When SrMgSe2 [R-3m] (-0.75% biaxial strain in the (0001) plane) is calculated with PET-OMat-S+D3(BJ) (machine-learned potential), the ΔE vs. the undeformed cell is 0.878 meV per atom and the average in-plane normal stress (+ tensile, − compressive) is -0.767 GPa.

We ran SevenNet-0 (machine-learned potential) on rhombohedral KYF4 (potassium yttrium tetrafluoride) [#166] (+4.5% shear strain between [0001] and [1-100]) and found that its lowest optical phonon frequency at Γ (imaginary shown as negative) is 81.65 cm^-1.

When orthorhombic CuInSe2 (copper indium diselenide) [#31] (+2% biaxial strain in the (010) plane) is calculated with SevenNet-l3i5 (machine-learned potential), the volume is 26.2 Å³ per atom. Experiment gives unstrained CuInSe2 (I-42d) a volume of 24.26 Å³/atom (diffraction).

When rhombohedral Mn2O3 (manganese(III) oxide) [#167] (spins alternating (10-10) planes) is calculated with PBEsol, the magnetic moment is 0.00 Bohr magnetons per atom.